CoLi7Mn4O12 (No. 5)
functional: PBE0
remark: not the ground state
total magnetic moment per atom: 0.6 μ_B/atom

Ta6VSiC4 (P-6m2)
functional: r2SCAN
total magnetic moment per atom: 0.2 μ_B/atom

CGaGeV (No. 156)
functional: LDA
total magnetic moment per atom: 0.1 μ_B/atom

FeNi (No. 12), -1.5% isotropic strain within the (100) plane
functional: PBEsol
total magnetic moment per atom: 1.6 μ_B/atom
observed: unstrained FeNi (alloy, Fm-3m): saturation moment per atom 1.64 μB (magnetic induction)

Ga8Ni4Y (No. 139)
functional: PBE
total magnetic moment per atom: 0.0 μ_B/atom

B2Mn (No. 191), -3.6% isotropic strain within the (11-20) plane
functional: optB88-vdW
remark: not the ground state
total magnetic moment per atom: 0.6 μ_B/atom
observed: unstrained B2Mn (AlB2 type, P6/mmm): saturation moment per atom 0.0633 μB

Cr3Si (No. 225), +1% isotropic strain within the (110) plane
functional: PBE
remark: doubtful
total magnetic moment per atom: 0.5 μ_B/atom

Co4Fe5Ni3Pt2 (No. 99), ε_[001] = -3%, uniaxial
functional: PBE
total magnetic moment per atom: 1.7 μ_B/atom

Ba2CuWO6 (I4/m)
functional: PBEsol
total magnetic moment per atom: 0.1 μ_B/atom

CoGd4Mg (No. 216)
functional: PBE+U
total magnetic moment per atom: 5.0 μ_B/atom

Al2As2CoFe (No. 166), -2% isotropic strain within the (11-20) plane
functional: PBE
total magnetic moment per atom: 0.0 μ_B/atom

BaPbRu2O6 (P4/nbm)
functional: LAK
total magnetic moment per atom: 0.4 μ_B/atom

BFe2Ni (No. 62)
functional: PBE
total magnetic moment per atom: 1.1 μ_B/atom

PtPdNi2 (P4mm)
functional: PBE
total magnetic moment per atom: 0.5 μ_B/atom

AlCuN2Rb (No. 115), -1% isotropic strain within the (001) plane
functional: LDA
total magnetic moment per atom: 0.2 μ_B/atom

Co2IrRu (No. 123)
functional: PBEsol
total magnetic moment per atom: 0.4 μ_B/atom